Computed values

[r²SCAN] Y2Ru3Ga5 (space group Ibam, orthorhombic): volume = 17.7 A^3/atom
[r²SCAN] Rb2Tl2PoO6 (space group C2/m, monoclinic): volume = 18.6 A^3/atom
[r2SCAN+rVV10] SnO (space group Pca21): volume = 19.0 A^3/atom; vs experiment: SnO (P4/nmm): volume = 17.46 Å³/atom (diffraction)
[r²SCAN] ZrTaZn6 (space group P4/mmm, tetragonal): volume = 15.5 A^3/atom
[r²SCAN] Mo2CoPt (space group Pmm2, orthorhombic): volume = 14.2 A^3/atom
[r²SCAN] ZrRhAu2 (space group P4/nmm, tetragonal): volume = 17.3 A^3/atom
[r2SCAN+U] Sr6Co5O15 (space group C2): volume = 12.6 A^3/atom; vs experiment: Sr6Co5O15 (R32): volume = 12.74 Å³/atom (diffraction)
[r2SCAN+rVV10] BaPtAgBi2 (space group P4/nmm, tetragonal): volume = 27.3 A^3/atom